First-principles data

With LAK, we obtain for Sc2GaN3 (P-3m1) (+2.4% biaxial strain in the (0001) plane, other dimensions held) an electron effective mass m* of 0.47 m0.

Calculations on LaScHf$_{2}$O$_{7}$ (C2/c) (C2 chemical order, 33% hetero-pairs) with revPBE yield a theoretical band gap of 4.43 eV.

With HSE06@PBE, we obtain for a sheet of YCl3 a theoretical smallest direct gap of 6.754 eV.

With LDA, we obtain for FeCo4 (I4/mmm) (+2% uniaxial strain along [100]) a net spin moment of 1.73 μ_B/atom. Measurements on unstrained Fe0.2Co0.8 (alloy) find a saturation moment per atom of 1.95 μB.

Calculations on Au$_{2}$V$_{3}$S$_{6}$Te (P$\bar{6}$2m) with vdW-DF-cx (remark: doubtful: the average over energy may be far from the value at the Fermi level itself, and can even change the other way) yield a density of states N(E) averaged over approximately E$_{F}$ ± 0.4 eV of 0.426 states/eV per atom.

With r²SCAN, we obtain for Y$_{3}$GaP$_{4}$ (Pm$\bar{3}$m) a polycrystalline P-wave velocity of 5.863 km s⁻¹, a transverse acoustic velocity v$_{T}$ in polycrystalline form of 3.307 km s⁻¹ and an elastic Debye temperature θ$_{D}$ of 390.2 K.

Calculations on CrN (P$\bar{6}$m2) (biaxially strained by +2.4% in the (11$\bar{2}$0) plane) with PET-OMAD-S (machine-learned potential) yield a strain energy of 19.81 meV atom⁻¹ and an average in-plane stress (σ$_{xx}$ + σ$_{yy}$)/2 (tensile > 0) of 16.11 GPa.

Calculations on PbSn (R$\bar{3}$m) (biaxially strained by -3% in the (10$\bar{1}$0) plane) with MACE-MPA-0 (machine-learned potential) yield a lowest zone-center optical phonon frequency (negative if imaginary) of 31.19 cm-1.

With optB88-vdW, we obtain for WSTe (R3m) a heat of formation of -0.44 eV/atom.

Calculations on In$_{2}$GaP$_{3}$ (I$\bar{4}$m2) (at the lattice parameters of In$_{2}$GaAs$_{3}$) with LDA yield a Voigt–Reuss–Hill shear modulus of 35.88 GPa, an isotropic Young's modulus in the Voigt–Reuss–Hill (VRH) scheme of 84.62 GPa, an elastic tensor component C$_{11}$ of 96.45 GPa, an elastic tensor component C$_{12}$ of 8.05 GPa and an elastic tensor component C$_{13}$ of 26.68 GPa.

With r²SCAN, we obtain for Pt2MgCoO4 (P2/m) (remark: doubtful: the average over energy may be far from the value at the Fermi level itself, and can even change the other way) a density of states N(E) averaged over approximately E$_{F}$ ± 0.2 eV of 0.475 states/eV per atom.

Calculations on an atomically thin sheet of SnSSe with LDA (remark: doubtful) yield a valence band maximum below the vacuum level of 6.43 eV.

Calculations on Ta$_{2}$Mo$_{2}$GeSi$_{7}$ (Imm2) with PBE yield a density of states N(E) averaged over approximately E$_{F}$ ± 0.4 eV of 0.295 states/eV per atom.

Calculations on Ru4Pt (I4/mmm) with r2SCAN+rVV10 yield a density of states N(E) averaged over approximately E$_{F}$ ± 0.2 eV of 0.925 states/eV per atom.

With PBE, we obtain for RbLuAsI (R3m) a m$_{h}$* (harmonic average over directions) of 0.785 m0.

With GFN1-xTB (tight binding), we obtain for In2PAs (Cm) (-0.8% biaxial strain in the (001) plane) a strain energy of 1.022 meV atom⁻¹ and an average in-plane stress (σ$_{xx}$ + σ$_{yy}$)/2 (tensile > 0) of -0.767 GPa.

Calculations on NaTl$_{2}$CrF$_{6}$ (Fm$\bar{3}$m) with PBE+U yield a cell volume per atom of 16.0 Å³/atom.

With LDA, we obtain for PbSc2Te4 (R-3m) a lowest zone-center optical phonon frequency (negative if imaginary) of 42.87 cm-1.

Calculations on ScSbTe$_{3}$ (P3m1) with HSE06 yield a theoretical band gap of 1.24 eV.

With WC, we obtain for LaY$_{2}$LuO$_{6}$ (P3m1) a theoretical smallest direct gap of 4.032 eV.

Calculations on Cd$_{2}$MnSiO$_{6}$ (Fm$\bar{3}$m) with PBEsol (remark: not the ground state) yield a D$_{calc}$ of 6.916 g/cm^3, an average nearest-neighbour interatomic distance of 1.946 Å, an a of 7.293 Å and a mean bond length between the Mn site and its 6 nearest neighbours of 1.870 Å.

Calculations on Rb$_{2}$WO$_{4}$ (C2/m) (biaxially strained by +0.75% in the (001) plane) with PBEsol yield a d$_{max}$ from O to its first coordination shell of 1.785 Å and a strain component in the direction normal to (001) of -0.351 %.

With PBEsol+D3(BJ), we obtain for Cd$_{3}$ZnSe$_{4}$ (P$\bar{4}$3m) an incompressibility of 60 GPa.

With PET-MAD-S 1.6 (machine-learned potential), we obtain for Si$_{2}$N$_{2}$O (Cmc2$_{1}$) a cell volume per atom of 11.9 Å³/atom. Measurements on it find a volume of 11.76 Å³/atom (diffraction).